Computed values

DFT-r2SCAN gives FeSe (iron(II) selenide) (P6_3/mmc, no. 194) a density of states N(E) averaged over approximately EF ± 0.4 eV of 0.909 states/eV per atom, a spin polarisation of the electronic states near the Fermi level of -42.71 % and a maximum site-projected spin moment of 2.550 Bohr magnetons.
PBE+D3(BJ) gives ZrTi2SSe5 (P3m1, no. 156) a density of states N(E) averaged over approximately EF ± 0.4 eV of 0.270 states/eV per atom.
DFT-PBEsol predicts that TiN (Immm) (under +1% of biaxial strain in the (110) plane) has a density of states N(E) averaged over approximately EF ± 0.4 eV of 0.416 states/eV per atom.
DFT-r2SCAN gives Fe2TeO6 (iron tellurate) (P4_2/mnm, no. 136) (remark: not the ground state) a density of states N(E) averaged over approximately EF ± 0.4 eV of 0.287 states/eV per atom, a spin polarisation of the electronic states near the Fermi level of 22.99 % and a maximum site-projected spin moment of 3.615 Bohr magnetons. Experiment gives it an ordered moment of 4.35 μB (for Fe, 3 K, neutron powder diffraction).
DFT-PBE predicts that the Pt-Ga-Sn compound Pt9Ga2Sn (P-3m1, no. 164) has a density of states N(E) averaged over approximately EF ± 0.4 eV of 0.485 states/eV per atom.
LAK predicts that Hg_Cu in half-Heusler CuMgSb (F-43m, no. 216) (1 out of 8) has a density of states N(E) averaged over approximately EF ± 0.4 eV of 0.141 states/eV per atom.
DFT-PBE gives Al_Ga in MAX-phase niobium gallium carbide (dopant: Al, 12.5%) a density of states N(E) averaged over approximately EF ± 0.4 eV of 0.403 states/eV per atom.
DFT-r2SCAN gives Pb substituting for Zr (site 2 of 4) in HfZr7N8 (C2/m) (1 in 14) a density of states N(E) averaged over approximately EF ± 0.4 eV of 0.313 states/eV per atom.